Computed values

## ScNiAgF6 (P-31c, no. 163)
r2SCAN+U results
theoretical band gap: 3.42 eV

## PuSrN2 (P6_3/mmc, no. 194)
r²SCAN results
theoretical band gap: 0.40 eV

## Al2PdCr (P4/mmm, no. 123)
r²SCAN results
theoretical band gap: 0.00 eV

## SnCa4Se5 (C2/m, no. 12)
GW (G₀W₀@r2SCAN) results
theoretical band gap: 3.23 eV
experimental value: Sn0.2Ca0.8Se (alloy, Fm-3m): band gap = 2.0 eV (film)

## GdFrS2 (R-3m, no. 166)
r2SCAN+rVV10 results
theoretical band gap: 2.45 eV

## AlAu2LaSi (P4/nmm, no. 129)
HSE results
theoretical band gap: 0.00 eV

## MnCmGeO5 (P-1, no. 2)
HSE results
theoretical band gap: 2.94 eV

## Pd2CuF6 (C2/c, no. 15)
HSE results
theoretical band gap: 2.81 eV

## C14H6Dy2K2O18 (P-1, no. 2)
HSE results
remark: 4f levels left out
theoretical band gap: 4.52 eV

## Ca10As6O27C (P1, no. 1)
HSE results
theoretical band gap: 5.67 eV

## C8H8INO4S (P-1, no. 2)
HSE results
theoretical band gap: 4.45 eV

## Nb6YCl18 (R-3, no. 148)
HSE results
theoretical band gap: 0.65 eV

## NbCuF6 (Fm-3m, no. 225)
HSE results
theoretical band gap: 1.95 eV

## RhCoBa2O6 (I4/mmm, no. 139)
r2SCAN+U results
theoretical band gap: 0.00 eV

## Bi2GeS4 (R-3m, no. 166)
HSE results
theoretical band gap: 1.22 eV

## TmErF6 (Fm-3m, no. 225)
HSE results
remark: 4f levels left out
theoretical band gap: 9.28 eV

## GdNiB5O10 (P21/c)
HSE results
theoretical band gap: 5.23 eV

## Cr5GaS8 (Cm, no. 8)
HSE results
theoretical band gap: 2.05 eV

## TcAlSrO5 (C2/c, no. 15)
HSE results
theoretical band gap: 1.27 eV

## AgS2 (P2/c, no. 13)
HSE results
theoretical band gap: 0.00 eV

## K4CaC3N6 (Im-3m, no. 229)
HSE results
theoretical band gap: 4.92 eV

## MgZnTe2 (R3m)
HSE results
theoretical band gap: 2.34 eV

## Cu3Na4KF12 (Im-3, no. 204)
r²SCAN results
theoretical band gap: 0.00 eV

## Ga8Pd2Ni3 (Cmmm, no. 65)
r²SCAN results
theoretical band gap: 0.00 eV